First-principles data

We ran AM05 on Bi1 Cu1 Te2 [R3m, no. 160] (remark: doubtful: it includes the strain energy of another functional's geometry) and found that its formation energy per atom is 0.06 eV per atom. Experiment gives Bi1 Cu1 Te2 (phase not stated) a formation enthalpy of -61.3 kJ/mol (298 K, EMF).
We ran PBE+D3(BJ) on Mo3 Re1 S7 Se1 [P3m1, no. 156] and found that its D(E) averaged from about 0.4 eV below to about 0.4 eV above E$_F$ is 0.274 states/eV per atom, its spin polarisation near the Fermi level is 15.63 % and its largest local magnetic moment (spin contribution) is 0.364 μ_B.
When In2 Mg2 O5 [P6$_3$/mmc, no. 194] (-2% (11-20) biaxial strain) is calculated with PET-MAD-S 1.6 (machine-learned potential), the strain energy E$_s$ is 5.437 meV atom⁻¹ and the mean in-plane stress σ$_∥$ (positive = tensile) is -3.311 GPa.
When Mo1 Si4 Ti2 W1 [Pm, no. 6] is calculated with GGA-PBE, the D(E) averaged from about 0.2 eV below to about 0.2 eV above E$_F$ is 0.553 states/eV per atom.
We ran GGA-PBE on antifluorite Li$_2$Te and found that its bulk modulus is 26 GPa.
When C3 Ge5 [P-43m, no. 215] is calculated with r²SCAN, the VRH shear modulus G is 107.5 GPa, the Young's modulus (Voigt–Reuss–Hill average) is 255.6 GPa, the elastic stiffness c11 is 246.7 GPa, the elastic stiffness c12 is 81.93 GPa, the elastic stiffness c44 is 128.4 GPa and the Poisson's ratio (Voigt–Reuss–Hill average) is 0.189.
When Ni1 Zn1 [P4/mmm, no. 123] (same cell size and shape as PdZn) is calculated with GGA-PBEsol, the D(E) averaged from about 0.2 eV below to about 0.2 eV above E$_F$ is 0.383 states/eV per atom, the mean Fermi speed is 6.158 10⁵ m/s and the largest local magnetic moment (spin contribution) is 0.000 μ_B.
We ran GW (G0W0 from PBEsol) on BaTiO3 [Pm-3m] (on the lattice of BaZrO3) and found that its theoretical band gap is 2.57 eV. When unstrained BaTiO3 (Pm-3m) is measured, the band gap is 3.41 eV (thermal gap from high-temperature equilibrium conductivity (above 600 C), conductivity minimum vs PO2).
We ran GGA-PBE on Co3 Ge2 Pt1 Si2 [Amm2, no. 38] and found that its magnetic moment per atom is 0.19 μB per atom.
We ran GGA-PBEsol on TiVCN [R3m] and found that its D(E) averaged from about 0.2 eV below to about 0.2 eV above E$_F$ is 0.411 states/eV per atom, its mean Fermi speed is 4.368 10⁵ m/s, its Drude ħω_p (rms average over x, y and z) is 5.058 eV, its bare in-plane plasma frequency ω$_p$,ab is 5.453 eV, its intraband plasma energy for polarisation parallel to the c axis is 4.157 eV and its directionally averaged resistivity–mean free path product is 9.398 10⁻¹⁶ Ω m².
We ran GGA-PBEsol on O4 Ti1 Zr1 [F-43m, no. 216] (remark: without LO-TO splitting) and found that its highest-frequency Γ mode without LO–TO splitting is 972 1/cm. As measured, O4 Ti1 Zr1 (zirconium titanate, Zr/Ti disordered, Pbcn) has a highest zone-centre phonon of 790 cm⁻¹ (powder, Raman spectroscopy).
When a two-dimensional crystal of Bi1 S3 Sb1 (strained +0.8% along both in-plane axes) is calculated with GGA-PBEsol, the strain energy E$_s$ is 0.460 meV atom⁻¹ and the average in-plane stress σ$_{2D}$ (+ tensile, − compressive) is 0.505 N/m.
When 3R-CuInO$_2$ (+1% (10-10) biaxial strain) is calculated with GGA-PBEsol, the length of lattice vector a is 3.293 Å, the c lattice constant is 17.48 Å, the density ρ is 6.319 g cm⁻³, the ⟨d$_{NN}$⟩ is 1.923 Å, the smallest first-neighbour distance of oxygen is 1.837 Å and the maximum distance from O to its first-shell neighbors is 1.837 Å. In experiments on unstrained CuInO2 (3-layer polytype, R-3m), a = 3.29, c = 17.39 Å (powder).
When Fe3 Lu4 Mn5 [P6$_3$/mmc, no. 194] is calculated with GGA-PBE, the length of lattice vector a is 5.061 Å and the c lattice constant is 16.48 Å.
When a two-dimensional crystal of Mo3 S8 W1 (strained +0.8% along both in-plane axes) is calculated with PET-MAD-S 1.6 (machine-learned potential), the strain energy E$_s$ is 2.184 meV atom⁻¹ and the average in-plane stress σ$_{2D}$ (+ tensile, − compressive) is 1.447 N/m.
We ran MACE-MPA-0 (machine-learned potential) on wurtzite AlN [P63mc] (+0.5% biaxial strain in the (10-10) plane) and found that its strain energy E$_s$ is 0.546 meV atom⁻¹ and its mean in-plane stress σ$_∥$ (positive = tensile) is 1.653 GPa.